| Compound | Symmetry | System | Theory | Remark | Theoretical smallest direct gap [eV] | measured |
|---|---|---|---|---|---|---|
| ordered Sn₀.₂₅Si₀.₇₅ | P-4m2 | - | DFT (LDA) | doubtful: the gap is so narrow that the bands may be crossed or inverted | 0.411 | - |
| SnPbZrHfO₆ | Imm2 | - | DFT-PBEsol | - | 2.019 | - |
| ordered SbOBr₀.₅I₀.₅ | P4mm | - | GW (G0W0@PBEsol) | - | 2.497 | - |
| cinnabar (HgS) | P3221 | - | DFT-PBEsol | - | 1.276 | band gap = 2.0 eV (α (cinnabar, hexagonal)) |
| cubic CsCaCl₃ | - | (110) biaxial strain, ε = -3% | HSEsol | - | 6.694 | - |
| GaAl₂P₂As | Imm2 | - | HSE06@PBE | - | 2.250 | - |
| ordered Al₀.₅In₀.₅N | R3m | (0001) biaxial strain, ε = +2% | GLLB-SC | - | 1.889 | Al0.5In0.5N (alloy, wurtzite, P63mc): optical gap = 2.56 eV (film, sputtered on sapphire, degenerate n-type 10^20-10^21 cm-3, Burstein-Moss shifted) |
| ZrO₂ | Pca2₁ | - | GW (G0W0@PBE) | - | 5.516 | ZrO2 (monoclinic, P21/c): smallest direct gap = 5.3 eV (electron energy loss spectroscopy) |
| GeSi₂N₄ | P2₁/m | (001) biaxial strain, ε = -1% | DFT-PBEsol | - | 4.011 | - |
| ordered Ba₀.₅Sr₀.₅TiO₃ | Pmm2 | - | DFT-PBEsol | doubtful: the cell's symmetry or starting geometry may have kept it from a lower structure | 2.162 | Ba0.5Sr0.5TiO3 (alloy, Pm-3m): smallest direct gap = 3.96 eV (film, optical transmittance) |
| cubic CaTiO₃ | - | - | GW (G0W0@PBE) | - | 3.895 | CaTiO3 (orthorhombic perovskite, Pnma): smallest direct gap = 3.5 eV (Gamma-Gamma, approximate) |
| Mg2SiO4 | P-3m1 | +2% uniaxial strain along [0001], other dimensions held | HSE06@PBE | - | 6.399 | unstrained Mg2SiO4 (Pnma): optical gap = 8.4 eV (optical absorption and reflectivity) |
| InSc₃O₆ | Pm | at 2 GPa | DFT-PBE | - | 2.778 | - |
| ordered Ge₀.₂₅Si₀.₇₅O₂ | Cmmm | (001) biaxial strain, ε = +1.6% | DFT-HSE06 | - | 5.790 | - |
| thortveitite-type Mg₂As₂O₇ | - | - | HSE06@PBE | - | 5.409 | - |
| ordered Ga₀.₅Al₀.₅N | R-3m | at 12 GPa | HSE06@PBE | - | 4.612 | - |
| ε-FeSi | P213 | - | TPSS | - | 0.231 | smallest direct gap = 0.07 eV (cubic FeSi (B20), single crystal, 7 K, spectroscopic ellipsometry) |
| InGaAlP₃ | Imm2 | (001) biaxial strain, ε = +3% | PBE0@PBE | - | 2.438 | - |
| Cd3HgS4 | P3m1 | on the lattice of Cd3HgSe4 | PBE+D3(BJ) | - | 0.372 | - |
| HfTi3O8 | P2 | - | DFT (LDA) | - | 2.672 | - |
| Y₂AlN₃ | P6₃mc | with the lattice vectors of In₂AlN₃ | DFT-PBEsol | - | 2.685 | - |
| LaInO₃ | Imma | - | optB88-vdW | - | 2.832 | - |
| HfZrSe4 | P-4m2 | - | WC | - | 0.273 | - |
| Li₂TiMoO₆ | R3 | - | DFT-HSE06 | - | 4.601 | - |